- FeSe in Cmme, biaxially strained by +1.2% in the (001) plane: DFT (LDA) mean atomic volume 18 Å3/atom; vs lab value: unstrained FeSe (P4/nmm): volume = 19.68 Å³/atom (293 K, diffraction)
- ordered Sn$_{0.5}$Ge$_{0.5}$Se in R-3m, biaxially strained by -0.5% in the (0001) plane: DFT-PBEsol strain along the (0001) plane normal 0.501 %
- ordered ZnTe$_{0.25}$Se$_{0.75}$ in R3m: optB88-vdW hole effective mass (harmonic mean over directions) 0.229 m₀, Voigt–Reuss–Hill shear modulus 21.59 GPa, Young's modulus E in the Hill approximation 57.89 GPa, c$_{11}$ 98.19 GPa, c$_{12}$ 46.74 GPa
- Cl$_4$CuZn in P-4m2, biaxially strained by -2.25% in the (001) plane: PBE+D3 magnetic moment per atom 0.2 μB/atom
- NbSe$_4$W in P-6m2: DFT (LDA) lowest zone-centre optic mode frequency (negative when imaginary) 26.53 cm^-1
- CsCl-type RuTi, biaxially strained by +0.8% in the (110) plane: DFT-PBE mean atomic volume 15 Å3/atom; vs lab value: unstrained RuTi (Pm-3m): volume = 14.42 Å³/atom (diffraction)
- Ir4SiGe3 in I4mm: DFT-r2SCAN near-Fermi-level density of states (DOS, window half-width ≈ 0.2 eV) 0.675 states/eV per atom
- Hf5Ge3 in P63/mcm: DFT-r2SCAN mean atomic volume 19 Å3/atom
- ordered Cd$_{0.25}$Zn$_{0.75}$S$_{0.5}$Te$_{0.5}$ in P-4m2: PBE+D3 CBM effective mass 0.10 m₀
- C$_2$TiV in R-3m, biaxially strained by -2% in the (11-20) plane: DFT-PBE mean atomic volume 9 Å3/atom
- BiCu$_3$InPd in P-6m2: DFT-r2SCAN mean atomic volume 17 Å3/atom
- CdSiMoO6 in P312, ε_[1-100] = +1.2%, uniaxial: PET-OMat-S+D3(BJ) (machine-learned potential) mean atomic volume 11 Å3/atom
- Mg4SnGe in P4/mmm: DFT-PBEsol ΔH$_f$ -0.2 eV atom⁻¹
- Co$_2$K$_4$Na$_2$O$_5$ in P4$_2$/mnm: PBE+U ΔH$_f$ -1.4 eV atom⁻¹
- ordered Ta$_{0.5}$Nb$_{0.5}$P in Imm2: revPBE (remark: doubtful: it includes the strain energy of another functional's geometry) energy difference ΔE with respect to the C2 ordered configuration -0.586 meV per atom
- ordered Sn$_{0.125}$Ge$_{0.625}$Si$_{0.25}$ in P3m1, ordered P3m1 structure with 20% unlike-atom pairs: DFT (LDA) near-Fermi-level density of states (DOS, window half-width ≈ 0.4 eV) 0.101 states/eV per atom
- tetragonal BaTiO3 in P4mm: DFT-HSE06 theoretical minimum vertical band gap 3.659 eV; vs lab value: smallest direct gap = 3.13 eV (tetragonal, single crystal, 298 K, from k^2 extrapolation, optical absorption edge)
- Ge$_2$O$_5$SiZn in P3m1: DFT (LDA) near-Fermi-level density of states (DOS, window half-width ≈ 0.2 eV) 0.113 states/eV per atom
- C$_2$HfSi in R3m: MACE-MPA-0 (machine-learned potential) mean atomic volume 13 Å3/atom
- CrRe$_2$ in P-3m1, biaxially strained by +2.4% in the (10-10) plane, cell otherwise fixed: DFT-PBEsol near-Fermi-level density of states (DOS, window half-width ≈ 0.2 eV) 1.136 states/eV per atom, strain energy per atom 37.95 meV per atom, mean in-plane stress (negative in compression) 17.23 GPa
- hexagonal-diamond Ge, biaxially strained by +3.6% in the (0001) plane: DFT (LDA) mean atomic volume 23 Å3/atom; vs lab value: unstrained Ge (Fd-3m): volume = 22.63 Å³/atom (298 K, diffraction)
- Ca$_3$H$_2$I$_4$ in I4/mmm, under an applied pressure of 6 GPa: DFT-r2SCAN mean atomic volume 31 Å3/atom
- BiIn$_2$LaO$_6$ in R32: MACE-MPA-0 (machine-learned potential) lowest zone-centre optic mode frequency (negative when imaginary) -144.6 cm^-1
- NbP in I4$_1$md: SCAN mean atomic volume 16 Å3/atom
- L10 MnGa in P4/mmm, at 3 GPa: DFT-PBE mean atomic volume 13 Å3/atom
- PbSi in P6$_3$/mmc: optB86b-vdW near-Fermi-level density of states (DOS, window half-width ≈ 0.2 eV) 0.582 states/eV per atom
- AsGaInN in R3m: DFT-PBE near-Fermi-level density of states (DOS, window half-width ≈ 0.2 eV) 0.106 states/eV per atom
- Hf3Zr3O2 in C2: DFT-PBEsol ΔH$_f$ -1.5 eV atom⁻¹
- TiO2 in P3221, +1.6% biaxial strain in the (0001) plane: LAK strain energy per atom 1.601 meV per atom, mean in-plane stress (negative in compression) 1.066 GPa
- CdCuGa in Pmmm: DFT-PBEsol longest Cu–neighbour distance in the first coordination sphere 2.773 Å
- ordered Cd$_{0.25}$Hg$_{0.25}$Zn$_{0.5}$Te in R3m, biaxially strained by +1.5% in the (0001) plane: DFT-PBEsol strain energy per atom 3.296 meV per atom, mean in-plane stress (negative in compression) 1.180 GPa
- Ga2Al2P3As in Cm, +0.5% uniaxial strain along [001]: DFT-PBE CBM effective mass 0.14 m₀